cubic Ca3Pb (space group No. 221) by r2SCAN → lattice parameter a 5.047 Å, ρ 4.230 g cm⁻³, average nearest-neighbor distance 3.568 Å, shortest Ca–X distance (X in the first shell) 3.568 Å, maximum distance from Ca to its first-shell neighbors 3.568 Å
tetragonal HfO2PbS (space group No. 123), at p = 3 GPa by SevenNet-l3i5 (machine-learned potential) → elastic stiffness c44 29.43 GPa
rutile-type O2W by PET-MAD-S 1.6 (machine-learned potential) → atomic volume 11.0 A^3/atom; vs experimental value: O2W (P21/c): volume 11.09 Å³/atom (diffraction)
tetragonal F4FeKNa (space group No. 107), at p = 9 GPa by PBEsol → atomic volume 12.9 A^3/atom